Computed values

Sr2NdMn3O9 (C2/c, monoclinic); DFT (r2SCAN) (remark: 4f moments left out); net magnetic moment μ: 0.0 μ_B/atom
MgSn2O3 (Pnma, orthorhombic); hybrid DFT (HSE06); Young's modulus calculated with HSE06: 73 GPa; shear modulus: 30 GPa; K: 44 GPa; Debye temp.: 308.3 K
LuTa7O19 (P-6c2, hexagonal), (0001)-oriented surface; DFT (r2SCAN); surface energy: 1.6 J m⁻²
FeGaAl (I4mm, tetragonal); DFT (r2SCAN); shear modulus: 98 GPa; elastic modulus (E): 232 GPa
CrMoO4 (Cmmm, orthorhombic); DFT (r2SCAN); formation energy from the elements: -2.2 eV per atom
antifluorite dimagnesium carbide; DFT (r2SCAN); shear modulus: 89 GPa; elastic modulus (E): 205 GPa
ZrIrSi (Pnma); DFT (r2SCAN); volumetric mass density: 10.75 g cm⁻³; energy relative to competing phases: -117 meV/atom; cohesive energy: 7.03 eV per atom; density of states at the Fermi level: 0.57 per eV per atom
NaCdAs (P4/nmm, tetragonal); the RPA on a second structure type (on r²SCAN's orbitals); RPA energy difference (half-Heusler minus reference structure): 33 meV/atom
KLi2BO3 (Pnma, orthorhombic); DFT (r2SCAN); atomic volume: 12 Å³ per atom [lab value: volume = 11.82 Å³/atom (diffraction)]
MgGa2GeN4 (I-42m), ion: Mg, by: vacancy, directions: 1; a learned potential (on structures that it relaxed and DFT didn't); diffusion barrier of magnesium vacancies along the easiest route, computed with a machine-learning force field (MLFF): 4.07 eV
BaMg2Al2N4 (Cm, monoclinic); AFQMC on the volume (with the RPA's size correction); B_AFQMC: 131.5 GPa; AFQMC atomic volume: 12.90 Å³ per atom; volume correction ΔV/V from AFQMC: 0.5 %
Li2ZnSiTe4 (I-4, tetragonal); r²SCAN+rVV10; net magnetic moment μ: 0.0 μ_B/atom
Bi2CuFeO6 (R3, rhombohedral); r²SCAN+U; formation energy from the elements: -1.2 eV per atom
BiRu2O6 (P-31m, trigonal), (10-11)-oriented surface; DFT (r2SCAN); surface energy: 0.8 J m⁻²
alpha-strontium cyanamide (Pnma, orthorhombic); DFT (r2SCAN); atomic volume: 17 Å³ per atom [lab value: SrCN2 (R-3m): volume = 17.12 Å³/atom (293 K, diffraction)]
Dy4CoCd (F-43m, cubic), double counting: fixed, bands: r2scan, kelvin: 600; r²SCAN+DMFT at 600 K with a fixed double counting (remark: 4f levels left out); magnetic-ion character at the poorer band edge in DMFT, set to 0 if gapless or if a wide band determines the gap: 0.00 %